Computed values

Q: What does GGA-PBEsol give for Mg2SnTe3 in P-3m1, no. 164?
A: The elastic stiffness constant C33 is 77.80 GPa, the elastic stiffness constant C44 is 33.72 GPa, the Poisson's ratio (Hill) is 0.266, the polycrystalline P-wave velocity is 3.916 km s⁻¹, the transverse wave speed cT in a polycrystalline solid is 2.212 km s⁻¹ and the Debye temperature derived from elastic moduli is 242.1 K.

Q: What does r²SCAN give for GaSbO4 in P21/c, no. 14?
A: The atomic volume is 10.8 A^3/atom.

Q: What does PET-OMat-S (machine-learned potential) give for MoP in P-6m2 (+2% biaxial strain in the (11-20) plane, other dimensions held) (remark: without LO-TO splitting)?
A: The ω_max(Γ) is 379 cm-1.
Measurements on unstrained MoP (P-6m2) find a highest zone-centre phonon of 409 cm⁻¹ (single crystal, Raman at room temperature).

Task: estimate the PET-MAD-S 1.6 (machine-learned potential) result for LiAgIn2S4 in I-4, no. 82.
Answer: VRH shear modulus G 15.21 GPa, E_VRH 41.10 GPa, elastic stiffness constant C11 56.40 GPa, elastic stiffness constant C12 38.22 GPa, elastic stiffness constant C13 41.69 GPa and elastic stiffness constant C33 59.21 GPa

Task: estimate the WC result for eta-AuSn4 in Ccce, no. 68 (remark: without LO-TO splitting).
Answer: ω_max(Γ) 147 cm-1

Q: What does r²SCAN give for LaOBr in P4/nmm, no. 129 (remark: without LO-TO splitting)?
A: The ω_max(Γ) is 455 cm-1.

Q: What does DFT-LDA give for NiCu4 in I4/m, no. 87 ((001) plane strained biaxially by +2.4%)?
A: The lowest zone-center optical phonon frequency (negative if imaginary) is 165.5 cm-1.

Task: estimate the GGA-PBEsol result for InMnVCl6 in P312, no. 149.
Answer: elastic stiffness constant C13 12.94 GPa, elastic stiffness constant C33 15.85 GPa, elastic stiffness constant C44 9.46 GPa, Poisson's ratio (Hill) 0.290, polycrystalline P-wave velocity 3.154 km s⁻¹ and transverse wave speed cT in a polycrystalline solid 1.716 km s⁻¹

Q: What does PBEsol+DMFT give for TiTaW2 in Pmmm, no. 47?
A: The largest long-lived d-shell local moment in the paramagnetic state is 0.193 μB, the highest instantaneous on-site magnetic moment of the d electrons is 1.606 μB and the quasiparticle mass renormalization is 1.074.

Q: What does r²SCAN give for 15R-SiC in R3m (+1.6% biaxial strain in the (11-20) plane) (remark: without LO-TO splitting)?
A: The ω_max(Γ) is 910 cm-1.
In the lab, unstrained SiC (15R, R3m) shows a highest zone-centre phonon of 965 cm⁻¹ (Raman).

Q: What does PET-OMat-S (machine-learned potential) give for Ga2Al2P3Sb in C2, no. 5 (at 1.5 GPa)?
A: The atomic volume is 22.4 A^3/atom.

Q: What does GGA-PBEsol give for Sc2TiIn3 in P4/mmm, no. 123?
A: The spin polarisation in the vicinity of the Fermi level is 14.35 %.

Task: estimate the WC result for TiRe2Mo in Fm-3m, no. 225.
Answer: formation enthalpy -0.31 eV per atom

Task: estimate the HISS result for NaLi3B2F10 in C2/m (+1% biaxial strain in the (001) plane).
Answer: computed band gap 10.79 eV

Q: What does MACE-MPA-0 (machine-learned potential) give for V3Mo in Cmcm, no. 63 (remark: without LO-TO splitting)?
A: The ω_max(Γ) is 286 cm-1.

Task: estimate the r²SCAN result for Hf2MoRu in P4/mmm, no. 123.
Answer: density of electronic states g(E) within roughly 0.2 eV on either side of the Fermi level 0.987 states/eV per atom, mean carrier speed at the Fermi energy 4.580 10⁵ m/s, VRH shear modulus G 67.12 GPa, E_VRH 180.0 GPa, elastic stiffness constant C11 263.9 GPa and elastic stiffness constant C12 168.1 GPa

Task: estimate the r2SCAN+D3(BJ) result for Al2SSe2 in Cc.
Answer: static dielectric constant ε0 8.2

Task: estimate the G0W0+BSE result for orthorhombic BeSiN2 in Pna21, no. 33 ((001) plane strained biaxially by +1.6%, remaining dimensions unchanged).
Answer: real part of the complex refractive index at 589 nm with excitonic effects 2.122

Q: What does r²SCAN give for MgCu2SnTe4 in I-4, no. 82 (remark: doubtful: the gap is so narrow that the bands may be inverted)?
A: The effective mass of electrons is 0.21 m0.

Q: What does r²SCAN give for Y3Au2Ga in P4/mmm, no. 123 (remark: without LO-TO splitting)?
A: The ω_max(Γ) is 170 cm-1.

Task: estimate the r²SCAN result for Zn3GeAl in P63mc, no. 186.
Answer: formation enthalpy 0.16 eV per atom

Q: What does optPBE-vdW give for SrRh2B2N in I4/mmm, no. 139?
A: The formation enthalpy is -0.82 eV per atom.

Task: estimate the HSE result for Zn4SeS2Te in Cm, no. 8 (uniaxial [100] strain of +2.4%).
Answer: lowest zone-center optical phonon frequency (negative if imaginary) 54.53 cm-1

Task: estimate the HSE12 result for Mg2CdO3 in P-3m1, no. 164.
Answer: computed band gap 4.06 eV

Task: estimate the mBJ result for Pb3MgS3Se in R3m, no. 160.
Answer: effective mass of electrons 0.34 m0

Task: estimate the HSE06+D3(BJ) result for ZrMoS4 in Cm, no. 8.
Answer: computed band gap 0.00 eV

Task: estimate the rev-vdW-DF2 result for CaScB4 in P6/mmm, no. 191.
Answer: atomic volume 11.0 A^3/atom

Q: What does PET-MAD-S 1.6 (machine-learned potential) give for CuAuSn in R-3m, no. 166?
A: The atomic volume is 19.1 A^3/atom.

Q: What does rVV10 give for ZrTiSnS6 in P3m1, no. 156 (uniaxial [11-20] strain of -1%) (remark: without LO-TO splitting)?
A: The ω_max(Γ) is 351 cm-1.

Q: What does MACE-MPA-0 (machine-learned potential) give for TiMo2Al2 in P4/mbm (remark: without LO-TO splitting)?
A: The ω_max(Γ) is 480 cm-1.

Task: estimate the PET-OMAD-S (machine-learned potential) result for MgHfIrAl in F-43m, no. 216.
Answer: formation enthalpy -0.56 eV per atom

Task: estimate the PBEsol+D3 result for ordered AlP0.5As0.5 in P-4m2, no. 115 ((110) plane strained biaxially by -3%).
Answer: energy difference ΔE with respect to the unstrained lattice 14.85 meV atom⁻¹ and average in-plane stress (tensile positive) -3.810 GPa